[GGA-PBEsol] PtSSe, two-dimensional crystal, +2% biaxial strain in its plane: ionization potential = 5.79 eV
[revPBE+D3(BJ)] ZnSiO3 (space group Pnma) (remark: doubtful: it includes the strain energy of another functional's geometry): energy relative to the Cm structure = -154.3 meV/atom
[PW91] Sn3Ge6Si (space group R3m) (remark: doubtful: it includes the strain energy of another functional's geometry): formation energy = 0.07 eV per atom
[GGA-PBEsol] wüstite (FeO): volume = 9.6 Å³ per atom [lab value: volume 10.12 Å³/atom (298 K, diffraction)]
[GGA-PBEsol] SnSSe (space group Cc), +1.6% uniaxial strain along [010]: calculated band gap = 1.32 eV [lab value: SnSSe (alloy, P-3m1): band gap 1.59 eV (nanostructure, diffuse reflectance)]
[GGA-PBE] Cu2HgGeS4 (space group I-42m), on the lattice of Cu2FeGeS4: calculated smallest direct gap = 0.483 eV [lab value: unstrained Cu2HgGeS4 (high-temperature orthorhombic, Pmn21): band gap 1.6 eV]
[AM05] Ga2O2Se (space group I4/mmm) (remark: doubtful: the cell is unstable against strain in DFT): elastic constant C11 = 175.9 GPa, elastic constant C12 = 154.6 GPa, elastic constant C13 = 39.40 GPa, elastic constant C33 = 129.0 GPa, elastic constant C44 = -57.87 GPa
[rigid-ion Morse (force field)] SnSiO4 (space group Cmmm), +1% biaxial strain in the (010) plane: volume = 10.2 Å³ per atom